Computed values

When ordered GaSb0.25P0.75 (space group Pmn21, no. 31) is calculated with HSE06, the calculated band gap E_g is 1.62 eV. When La3GeTe2 (space group P-3m1, no. 164) is calculated with rev-vdW-DF2, the volume per atom is 32.6 Å³/atom. When a neutral Hg monovacancy in ordered Mg0.5Hg0.5Te (space group I-42d, no. 122) is calculated with r2SCAN+rVV10, the net magnetic moment of the vacancy supercell relative to the pristine supercell is 0.00 Bohr magnetons. When CuGaSnS4 (space group I-4) is calculated with HSE06, the volume per atom is 22.3 Å³/atom. When a (0 1 0) slab of strontium pyroniobate (Sr2Nb2O7) (space group Cmcm, no. 63) is calculated with r2SCAN, the surface energy per unit area is 0.51 J/m^2. We ran r2SCAN on CaMgMo6S8 (space group P1, no. 1) and found that its net magnetic moment μ is 0.00 μ_B/atom. When Y3N2 (space group R-3m, no. 166) is calculated with r2SCAN+rVV10, the bulk elastic modulus is 103 GPa. We ran r2SCAN+rVV10 on the gamma′-Cu3Al (1 2 1) surface and found that its surface energy per unit area is 1.87 J/m^2. We ran an estimate of Ce³⁺'s light (PBEsol ΔSCF and a learned potential's force constants, scaled to measurement) on X1-lanthanum oxyorthosilicate and found that its estimated Ce³⁺ 5d→4f emission energy is 3.41 eV. When Ti5Te4 (space group I4/m, no. 87) is calculated with r2SCAN, the ρ_calc is 5.97 g/cm³, the energy relative to the most stable decomposition products is -83 meV per atom, the atomisation energy per atom is 4.40 eV/atom and the density of states at the Fermi level is 0.52 per eV per atom. We ran r2SCAN+rVV10 on EuIn16Ga18GeAs36 (space group Pm, no. 6) and found that its ρ_calc is 5.48 g/cm³, its energy relative to the most stable decomposition products is 55 meV per atom and its atomisation energy per atom is 3.33 eV/atom. We ran r2SCAN+rVV10 on RaAg2SiSe4 (space group I222, no. 23) and found that its calculated smallest direct band-gap energy E_g,dir is 1.14 eV.